δ-S$_3$Y$_2$
functional: r2SCAN+D3
lattice parameter a: 10.160 Å
lattice constant b: 4.011 Å
cell parameter along the c axis: 17.544 Å
crystallographic angle β: 98.64 degrees

Cu<sub>2</sub>CeSi<sub>2</sub> (space group I4/mmm)
functional: BEEF-vdW
heat of formation: -0.55 eV atom⁻¹

LiH (space group Fm-3m)
functional: LAK
lattice parameter a: 4.020 Å
observed: a = 4.069 Å (rock-salt, single crystal, 298 K, deuteride, 7LiD isotopic composition, x-ray diffraction)

Bi2Hg3S2Cl8 (space group C2/m), on the r2SCAN+rVV10 structure
functional: B3LYP
computed direct gap E$_g$^dir: 4.45 eV
observed: band gap = 3.26 eV (optical measurement)

antimonselite (Sb$_2$Se$_3$)
functional: r2SCAN
remark: of the electrons alone, at long wavelengths
refractive index: 3.60
Δn: 1.16
observed: refractive index = 4.939 (at 800 nm, crystalline state, ellipsometry)

NbNi$_2$Sn (space group Fm$\bar{3}$m, cubic)
functional: revPBE
lattice parameter a: 6.233 Å
observed: a = 6.162 Å (AlCu2Mn type, powder)

BNi$_2$ (space group I4/mcm, tetragonal)
functional: r2SCAN+D3
mean atomic volume: 8.4 Å^3/atom
observed: volume = 8.82 Å³/atom (diffraction)

KEuGeS4 (space group P21)
functional: r2SCAN
mean atomic volume: 26.4 Å^3/atom
observed: volume = 25.33 Å³/atom (167 K, diffraction)

BaMn$_2$P$_2$ (space group I4/mmm, tetragonal)
functional: B3LYP
mean atomic volume: 23.1 Å^3/atom
observed: volume = 21.29 Å³/atom (diffraction)

ferroelectric NNaO$_2$
functional: r2SCAN+D4
aggregate shear modulus: 13.2 GPa
isotropic modulus of elasticity E: 34.9 GPa
aggregate Poisson's ratio: 0.317
c$_{11}$: 38.9 GPa
c$_{12}$: 26.3 GPa
c$_{13}$: 11.6 GPa

Ti4O7 (space group P-1)
functional: r2SCAN+rVV10
heat of formation: -3.32 eV atom⁻¹
observed: formation enthalpy = -3389.6 kJ/mol (298 K)

Ga$_5$Gd$_3$O$_{12}$ (space group Ia$\bar{3}$d, cubic)
functional: r2SCAN
B$_0$: 174 GPa
observed: bulk modulus = 168 GPa (garnet, single crystal, from measured elastic constants, Brillouin scattering)

calcite CCaO$_3$
functional: r2SCAN
ε$_s$: 8.5
observed: static permittivity = 8 (calcite, typical rounded value, at MHz to GHz)

half-Heusler CoHfSb
functional: BLYP
heat of formation: -0.60 eV atom⁻¹

CeIr2 (space group Fd-3m)
functional: PBE0
lattice parameter a: 7.636 Å
observed: a = 7.571 Å (C15 Cu2Mg type)

NaSi3BO8 (space group P-1)
functional: SCAN, Reuss's bound, as under hydrostatic pressure
B$_0$: 71 GPa
observed: bulk modulus = 68.7 GPa (triclinic feldspar, B ordered in T1o, high-pressure powder X-ray diffraction)

InKO$_6$Te$_2$ (space group Pnma, orthorhombic)
functional: HSE06
computed direct gap E$_g$^dir: 4.27 eV

CuHgO$_6$Se$_2$ (space group P2$_1$/c, monoclinic)
functional: revPBE+D3
computed direct gap E$_g$^dir: 0.93 eV

defect chalcopyrite ZnGa2Se4 (space group I-4)
functional: vdW-DF-cx
heat of formation: -0.61 eV atom⁻¹

B$_4$Fe$_3$GdO$_{12}$ (space group R32, rhombohedral)
functional: r2SCAN
energy required to separate the solid into free neutral atoms: 6.22 eV atom⁻¹

Ca10Ge16B6O51 (space group Pba2)
functional: revPBE
heat of formation: -2.05 eV atom⁻¹

Br$_2$Zn (space group I4$_1$/acd, tetragonal)
functional: r2SCANh
computed direct gap E$_g$^dir: 4.69 eV

Ni$_2$O$_4$Si (space group Fd$\bar{3}$m, cubic)
functional: r2SCAN0
aggregate shear modulus: 120 GPa
isotropic modulus of elasticity E: 307 GPa
aggregate Poisson's ratio: 0.286
c$_{11}$: 400 GPa
c$_{12}$: 158 GPa
c$_{13}$: 158 GPa
observed: shear modulus = 106 GPa (spinel, single crystal, 298 K), C11 = 366 GPa (spinel, single crystal, 298 K), C12 = 155 GPa (single crystal, 293 K, Brillouin spectroscopy); Ni2O4Si (olivine, Pnma): Poisson's ratio = 0.29 (single crystal, 298 K, Hill average of single-crystal constants, Brillouin scattering)

rock-salt BaSe (space group Fm$\bar{3}$m, cubic)
functional: BEEF-vdW
remark: without LO-TO splitting
highest optical phonon frequency at Γ: 99 cm-1
observed: highest zone-centre phonon = 100 cm⁻¹ (infrared reflection TO mode)